Task: estimate the PET-OMat-S (machine-learned potential) result for Ni₇Cu₂ intermetallic (P3̄1m, #162).
Answer: shear modulus (Hill average) 83.36 GPa, Young's modulus (Hill average) 218.6 GPa, elastic constant C11 331.7 GPa, elastic constant C12 135.4 GPa, elastic constant C13 112.0 GPa and elastic constant C33 350.9 GPa

Q: What does MACE-MPA-0 (machine-learned potential) give for DyPtPb intermetallic (F4̄3m, #216) (remark: not the ground state)?
A: The shear modulus (Hill average) is 26.00 GPa, the Young's modulus (Hill average) is 69.09 GPa, the elastic constant C11 is 101.7 GPa, the elastic constant C12 is 50.01 GPa, the elastic constant C44 is 26.10 GPa and the Poisson's ratio (Hill average) is 0.329.

Q: What does SevenNet-0 (machine-learned potential) give for cadmium hafnium oxide (Cd₂Hf₇O₁₆) (R3̄, #148)?
A: The shear modulus (Hill average) is 66.09 GPa, the Young's modulus (Hill average) is 176.4 GPa, the elastic constant C11 is 267.6 GPa, the elastic constant C12 is 133.4 GPa, the elastic constant C13 is 129.1 GPa and the elastic constant C33 is 280.4 GPa.

Q: What does PET-OMAD-S+D3(BJ) (machine-learned potential) give for SbGaS₃ (R3m, #160)?
A: The shear modulus (Hill average) is 15.56 GPa, the Young's modulus (Hill average) is 42.80 GPa, the elastic constant C11 is 95.40 GPa, the elastic constant C12 is 59.04 GPa, the elastic constant C13 is 32.62 GPa and the elastic constant C33 is 84.02 GPa.

Task: estimate the PET-OMat-S (machine-learned potential) result for scandium chromium carbide (ScCrC₂) (P4/nmm, #129).
Answer: shear modulus (Hill average) 77.09 GPa, Young's modulus (Hill average) 204.5 GPa, elastic constant C11 259.3 GPa, elastic constant C12 206.7 GPa, elastic constant C13 87.53 GPa and elastic constant C33 497.9 GPa

Q: What does PET-MAD-S 1.6+D3(BJ) (machine-learned potential) give for C₂₆H₁₂F₆P₂S₄ (P1̄, #2)?
A: The shear modulus (Hill average) is 4.70 GPa, the Young's modulus (Hill average) is 12.37 GPa and the Poisson's ratio (Hill average) is 0.316.

Task: estimate the PET-MAD-S 1.6 (machine-learned potential) result for titanium rhodium boride (TiRh₃B) (Pm3̄m, #221).
Answer: shear modulus (Hill average) 98.75 GPa, Young's modulus (Hill average) 257.3 GPa, elastic constant C11 425.2 GPa, elastic constant C12 113.7 GPa, elastic constant C44 72.19 GPa and Poisson's ratio (Hill average) 0.303

Task: estimate the MACE-MPA-0 (machine-learned potential) result for magnesium copper aluminum telluride (Mg₂CuAlTe₄) (I4̄2m, #121).
Answer: shear modulus (Hill average) 15.64 GPa, Young's modulus (Hill average) 41.86 GPa, elastic constant C11 54.66 GPa, elastic constant C12 34.88 GPa, elastic constant C13 37.79 GPa and elastic constant C33 59.27 GPa

Task: estimate the SevenNet-0 (machine-learned potential) result for Ti5FeSn2O (Cm).
Answer: shear modulus (Hill average) 38.86 GPa, Young's modulus (Hill average) 105.2 GPa, Poisson's ratio (Hill average) 0.353, longitudinal speed of sound in a polycrystal 5.146 km/s, transverse speed of sound in a polycrystal 2.452 km/s and elastic Debye temperature 328.2 K

Task: estimate the SevenNet-0 (machine-learned potential) result for barium hafnium zirconium arsenide (Ba₃HfZr₂As₆) (C2/m, #12) (in the Ba₃HfZr₂P₆ lattice).
Answer: shear modulus (Hill average) 24.36 GPa, Young's modulus (Hill average) 65.13 GPa, Poisson's ratio (Hill average) 0.337, longitudinal speed of sound in a polycrystal 3.879 km/s, transverse speed of sound in a polycrystal 1.925 km/s and elastic Debye temperature 217.9 K

Q: What does EAM (force field) give for FePt₃ intermetallic (R3̄m, #166) (in the MoPt₃ lattice)?
A: The shear modulus (Hill average) is 40.06 GPa, the Young's modulus (Hill average) is 111.1 GPa, the elastic constant C11 is 235.6 GPa, the elastic constant C12 is 143.4 GPa, the elastic constant C13 is 125.3 GPa and the elastic constant C33 is 215.4 GPa.

Task: estimate the rev-vdW-DF2 result for tin oxide (SnO) (Pmn2₁, #31).
Answer: shear modulus (Hill average) 13.03 GPa, Young's modulus (Hill average) 31.97 GPa and Poisson's ratio (Hill average) 0.227

Task: estimate the r²SCAN+D3(BJ) result for COS (R3m, #160).
Answer: shear modulus (Hill average) 3.98 GPa, Young's modulus (Hill average) 10.01 GPa, elastic constant C11 10.97 GPa, elastic constant C12 4.67 GPa and elastic constant C13 0.81 GPa

Task: estimate the PET-OMat-S (machine-learned potential) result for In₄Al₃P₆As (R3m, #160).
Answer: shear modulus (Hill average) 35.58 GPa, Young's modulus (Hill average) 90.34 GPa, elastic constant C11 118.3 GPa, elastic constant C12 41.13 GPa, elastic constant C13 34.07 GPa and elastic constant C33 133.0 GPa

Q: What does MACE-MPA-0 (machine-learned potential) give for rock-salt SrO (Fm-3m)?
A: The shear modulus (Hill average) is 56.56 GPa, the Young's modulus (Hill average) is 139.2 GPa, the elastic constant C11 is 167.4 GPa, the elastic constant C12 is 45.57 GPa, the elastic constant C44 is 53.82 GPa and the Poisson's ratio (Hill average) is 0.231.
In experiments on SrO (Fm-3m), the shear modulus is 59 GPa (rocksalt), the Young's modulus is 143 GPa (cubic, polycrystal, 293 K), the C11 is 160.1 GPa (rock salt, single crystal), the C12 is 43.5 GPa (rock salt, single crystal), the C44 is 56 GPa (NaCl type, single crystal, 298 K) and the Poisson's ratio is 0.235 (isotropic average of measured elastic constants).

Task: estimate the MACE-MPA-0 (machine-learned potential) result for MnPtFe₆ intermetallic (P6̄m2, #187).
Answer: shear modulus (Hill average) 46.76 GPa, Young's modulus (Hill average) 123.6 GPa, elastic constant C11 195.4 GPa, elastic constant C12 111.7 GPa, elastic constant C13 49.60 GPa and elastic constant C33 231.6 GPa

Task: estimate the MACE-MPA-0+D3(BJ) (machine-learned potential) result for Mg₅HgS₄Te₂ (P3m1, #156).
Answer: shear modulus (Hill average) 11.09 GPa, Young's modulus (Hill average) 30.82 GPa, elastic constant C11 63.81 GPa, elastic constant C12 40.91 GPa, elastic constant C13 33.92 GPa and elastic constant C33 72.22 GPa

Q: What does PET-OMat-S (machine-learned potential) give for Ta₇Ir intermetallic (Im3̄m, #229)?
A: The shear modulus (Hill average) is 62.14 GPa, the Young's modulus (Hill average) is 169.9 GPa, the elastic constant C11 is 306.7 GPa, the elastic constant C12 is 167.0 GPa, the elastic constant C44 is 57.47 GPa and the Poisson's ratio (Hill average) is 0.367.

Q: What does MACE-MPA-0 (machine-learned potential) give for scandium platinum arsenide (ScPt₅As) (P4/mmm, #123) (in the ScPt₅P lattice)?
A: The shear modulus (Hill average) is 81.32 GPa, the Young's modulus (Hill average) is 221.3 GPa, the elastic constant C11 is 341.8 GPa, the elastic constant C12 is 226.6 GPa, the elastic constant C13 is 216.6 GPa and the elastic constant C33 is 386.7 GPa.

Q: What does SevenNet-0 (machine-learned potential) give for Nb8Al (C2/m)?
A: The shear modulus (Hill average) is 8.30 GPa, the Young's modulus (Hill average) is 24.48 GPa, the Poisson's ratio (Hill average) is 0.474, the longitudinal speed of sound in a polycrystal is 4.651 km/s, the transverse speed of sound in a polycrystal is 1.026 km/s and the elastic Debye temperature is 133.1 K.

Q: What does MACE-MPA-0 (machine-learned potential) give for Fe₂Mn₅ intermetallic (Immm, #71)?
A: The shear modulus (Hill average) is 76.71 GPa, the Young's modulus (Hill average) is 198.3 GPa, the Poisson's ratio (Hill average) is 0.292, the longitudinal speed of sound in a polycrystal is 5.592 km/s, the transverse speed of sound in a polycrystal is 3.029 km/s and the elastic Debye temperature is 453.0 K.

Q: What does MACE-MPA-0 (machine-learned potential) give for zirconium chromium boride (ZrCr₂B₄) (Immm, #71)?
A: The shear modulus (Hill average) is 173.8 GPa, the Young's modulus (Hill average) is 429.6 GPa, the Poisson's ratio (Hill average) is 0.236, the longitudinal speed of sound in a polycrystal is 9.101 km/s, the transverse speed of sound in a polycrystal is 5.352 km/s and the elastic Debye temperature is 839.1 K.

Q: What does MACE-MPA-0 (machine-learned potential) give for Nb4W2CoAg (R-3m)?
A: The shear modulus (Hill average) is 47.55 GPa, the Young's modulus (Hill average) is 131.4 GPa, the elastic constant C11 is 263.5 GPa, the elastic constant C12 is 161.3 GPa, the elastic constant C13 is 136.9 GPa and the elastic constant C33 is 265.0 GPa.

Q: What does MACE-MPA-0 (machine-learned potential) give for FeIr₄Mg₃ intermetallic (P4/mmm, #123)?
A: The shear modulus (Hill average) is 80.77 GPa, the Young's modulus (Hill average) is 210.0 GPa, the elastic constant C11 is 299.5 GPa, the elastic constant C12 is 84.10 GPa, the elastic constant C13 is 138.1 GPa and the elastic constant C33 is 253.2 GPa.

Task: estimate the PET-OMat-S (machine-learned potential) result for Mg3Y2Lu2Co2 (C2/m) (C2/m order with 75% unlike pairs).
Answer: shear modulus (Hill average) 24.34 GPa, Young's modulus (Hill average) 62.10 GPa, highest zone-centre vibration of the computed cell 243.1 cm⁻¹, energy relative to the P2/m order -7.139 meV/atom, Poisson's ratio (Hill average) 0.276 and longitudinal speed of sound in a polycrystal 3.715 km/s

Q: What does PET-OMat-S (machine-learned potential) give for NbTi₂Si₃C₆ (P3m1, #156)?
A: The shear modulus (Hill average) is 72.53 GPa, the Young's modulus (Hill average) is 191.4 GPa, the elastic constant C11 is 313.1 GPa, the elastic constant C12 is 104.2 GPa, the elastic constant C13 is 105.7 GPa and the elastic constant C33 is 336.0 GPa.

Task: estimate the PET-OMat-S (machine-learned potential) result for FePd₂Ni₅ intermetallic (I4/mmm, #139).
Answer: shear modulus (Hill average) 80.45 GPa, Young's modulus (Hill average) 210.5 GPa, elastic constant C11 255.9 GPa, elastic constant C12 144.0 GPa, elastic constant C13 153.0 GPa and elastic constant C33 235.2 GPa

Q: What does PET-OMat-S (machine-learned potential) give for Fe5S6 (P-31c)?
A: The shear modulus (Hill average) is 27.54 GPa, the Young's modulus (Hill average) is 75.50 GPa, the elastic constant C11 is 157.7 GPa, the elastic constant C12 is 127.7 GPa, the elastic constant C13 is 56.98 GPa and the elastic constant C33 is 117.8 GPa.

Task: estimate the MACE-MPA-0 (machine-learned potential) result for barium bismuth nitride (Ba₆Bi₃N₂) (I4/mmm, #139).
Answer: shear modulus (Hill average) 11.68 GPa, Young's modulus (Hill average) 28.26 GPa, elastic constant C11 31.81 GPa, elastic constant C12 15.39 GPa, elastic constant C13 7.02 GPa and elastic constant C33 26.22 GPa

Task: estimate the PET-OMat-S (machine-learned potential) result for Ag₂Co₃ intermetallic (I4/mmm, #139).
Answer: shear modulus (Hill average) 34.96 GPa, Young's modulus (Hill average) 95.54 GPa, elastic constant C11 167.3 GPa, elastic constant C12 67.86 GPa, elastic constant C13 119.0 GPa and elastic constant C33 143.7 GPa

Task: estimate the LDA result for CuAu-ordered In₀.₅Ga₀.₅Sb (P4̄m2, #115).
Answer: shear modulus (Hill average) 26.78 GPa, Young's modulus (Hill average) 68.25 GPa, elastic constant C11 89.55 GPa, elastic constant C12 23.01 GPa, elastic constant C13 38.09 GPa and elastic constant C33 76.40 GPa

Q: What does rev-vdW-DF2 give for ruthenium selenide (RuSe₂) (Pa3̄, #205)?
A: The shear modulus (Hill average) is 95.85 GPa, the Young's modulus (Hill average) is 236.1 GPa, the elastic constant C11 is 319.3 GPa, the elastic constant C12 is 60.05 GPa and the elastic constant C44 is 78.19 GPa.